First-principles data

Within PET-OMAD-S (machine-learned potential), ordered GaP0.2Sb0.8 [R3m] is found to have a modulus of rigidity (Hill average) of 27.54 GPa, an E_VRH of 70.26 GPa, a single-crystal elastic constant C11 of 93.18 GPa, a single-crystal elastic constant C12 of 33.31 GPa, a single-crystal elastic constant C13 of 28.08 GPa and a single-crystal elastic constant C33 of 104.3 GPa.
When unstrained InSb (zinc blende, F-43m) is measured, the band gap is 0.24 eV. Within PBEsol0, wurtzite InSb (+1.6% biaxial strain in the (0001) plane) is found to have a calculated VBM–CBM gap of 0.6 eV.
Within WC, In2AlP2As [P3m1] (on the lattice of Ga2AlP2As) is found to have an electron band mass of 0.34 mₑ.
ScInO3 [R3c] was studied in RPBE, where its lowest optical-branch frequency at the BZ center (negative for an imaginary mode) equals 128.0 cm⁻¹.
SnGeTe2 [Cm] (-1.5% biaxial strain in the (100) plane) was studied in DFT-LDA, where its calculated smallest direct gap equals 0.207 eV.
As measured, BP (F-43m) has a shear modulus of 136 GPa, a Young's modulus of 324 GPa, a C11 of 315 GPa (zincblende), a C12 of 100 GPa (zincblende, 298 K, Brillouin scattering) and a C44 of 160 GPa (293 K). Within DFT-LDA, zinc-blende BP [F-43m] is found to have a modulus of rigidity (Hill average) of 161.7 GPa, an E_VRH of 367.9 GPa, a single-crystal elastic constant C11 of 341.3 GPa, a single-crystal elastic constant C12 of 82.94 GPa and a single-crystal elastic constant C44 of 188.0 GPa.
Measurements on Co (cubic close-packed (fcc), nanocrystalline, Fm-3m) find an ordered moment of 1.8 μB (film, 21.6 nm, for Co, 300 K, SQUID magnetometry). Co [Fm-3m] (spins ferromagnetic) was studied in DFT (PBE), where its DOS near EF (about ±0.4 eV) equals 1.116 states/eV per atom, its spin polarization near EF equals -62.17 % and its largest on-site spin moment equals 1.680 Bohr magnetons.
Within revPBE, NbN [P6_3mc] is found to have a DOS near EF (about ±0.2 eV) of 0.294 states/eV per atom and a mean Fermi velocity ⟨vF⟩ of 3.310 10⁵ m/s.